Q: What does PBE0@PBE give for GeBi2Sb2Te7 in P3m1, #156 (remark: doubtful: the step to a band edge, which was taken from another method's bands, may not hold here)?
A: The calculated energy band gap is 0.89 eV.

Q: What does HSE03 give for TiGe2O6 in C2, #5 (uniaxially strained by +3% along [001])?
A: The calculated energy band gap is 5.68 eV.

Q: What does r2SCAN+D3(BJ) give for GeSi3O8 in Fmm2, #42 (under an applied pressure of 3 GPa)?
A: The calculated energy band gap is 5.66 eV.

Task: estimate the GW (G₀W₀@PBEsol) result for NiAs-type MgTe in P63/mmc, #194.
Answer: calculated energy band gap 1.45 eV
Measurements on MgTe (phase not stated) find a band gap of 3.5 eV (approximate).

Task: estimate the PBE+SOC result for Ni2SSe in P-6m2, #187.
Answer: calculated energy band gap 0.00 eV

Task: estimate the PBE result for Mg4Cd4S5Se3 in R3m, #160.
Answer: calculated energy band gap 1.09 eV

Q: What does mBJ give for Ruddlesden-Popper Sr2SnO4 in I4/mmm, #139?
A: The calculated energy band gap is 4.46 eV.
Experimentally, Sr2SnO4 (Cmce) has an optical gap of 4.6 eV (roughly, at an unstated temperature, by optical absorption).

Q: What does PBE0@PBE give for TlBiS2 in R-3m, #166?
A: The calculated energy band gap is 1.45 eV.
In experiments on it, the band gap is 0.4 eV.

Task: estimate the HSE03 result for HfZrW2S8 in C2/m, #12.
Answer: calculated energy band gap 0.00 eV

Task: estimate the HSE06 result for LaLuAl2O6 in R32, #155.
Answer: calculated energy band gap 6.67 eV

Q: What does PBE+D3(BJ) give for Ga2B2N3As in Pmm2, #25?
A: The calculated energy band gap is 0.00 eV.

Q: What does HSE06 give for Hg3ZnS2Se2 in P3m1?
A: The calculated energy band gap is 0.44 eV.

Q: What does PBE give for InSn5 in F222, #22 (biaxial ε_∥ = +2%, (001) plane)?
A: The calculated energy band gap is 0.00 eV.

Q: What does HSE06@PBE give for wurtzite AlN in P63mc (+1.12% shear strain between [1-100] and [0001])?
A: The calculated energy band gap is 5.53 eV.
Measurements on unstrained AlN (adamantine, P63mc) find a band gap of 6.2 eV (300 K).

Task: estimate the PBEsol result for MgZn3O4 in P3m1 (-1% uniaxial strain along [0001]).
Answer: calculated energy band gap 1.13 eV
Experiment gives Mg0.25Zn0.75O (alloy, wurtzite, P63mc) a band gap of 3.8 eV (film, 300 K, optical absorption).

Task: estimate the revPBE result for Hg2ZnS2Se in P3m1.
Answer: calculated energy band gap 0.00 eV

Task: estimate the AM05 result for Sn3SiO8 in Cmmm, #65 (under an applied pressure of 10 GPa).
Answer: calculated energy band gap 1.53 eV

Q: What does PBEsol give for PdFe2Co in P-6m2, #187?
A: The calculated energy band gap is 0.00 eV.

Q: What does GW (G₀W₀@PBE) give for Na4BaS2Br2 in P4/mmm, #123 (fixed Na4BaS2I2 cell)?
A: The calculated energy band gap is 3.70 eV.

Task: estimate the r2SCAN result for NbVC in P3m1.
Answer: calculated energy band gap 0.00 eV

Task: estimate the HSE06@PBE result for HfZrSi2O8 in I-4m2, #119.
Answer: calculated energy band gap 6.96 eV

Q: What does PBE give for MoW in Cmmm?
A: The calculated energy band gap is 0.00 eV.

Q: What does LAK give for Ti in Fm-3m, #225 (biaxial ε_∥ = +1.5%, (110) plane)?
A: The calculated energy band gap is 0.00 eV.
Experimentally, unstrained Ti (hexagonal) has a band gap of 0 eV (a metal, no gap).

Task: estimate the PBEsol result for YScGaN3 in P3m1 (+2% uniaxial strain along [11-20]).
Answer: calculated energy band gap 0.74 eV

Task: estimate the r2SCAN result for a sheet of HfSeTe (on the lattice of MoSeTe).
Answer: calculated energy band gap 0.00 eV

Q: What does HSE06 give for KLaHfTiO6 in F-43m, #216?
A: The calculated energy band gap is 3.89 eV.

Q: What does r2SCAN+rVV10 give for CuPAsI in Pmm2?
A: The calculated energy band gap is 0.00 eV.

Q: What does LDA give for SnF2Br2 in Cmmm (-2.4% biaxial strain in the (010) plane)?
A: The calculated energy band gap is 1.01 eV.

Q: What does r2SCAN+rVV10 give for W2SSe3 in P3m1, #156?
A: The calculated energy band gap is 0.90 eV.

Task: estimate the RPBE result for W2N in P-3m1.
Answer: calculated energy band gap 0.00 eV

Q: What does PBEsol give for BiAlPAs in P3m1?
A: The calculated energy band gap is 0.00 eV.

Task: estimate the GW (G₀W₀@PBE) result for KAlMo2O8 in P-3m1, #164.
Answer: calculated energy band gap 6.50 eV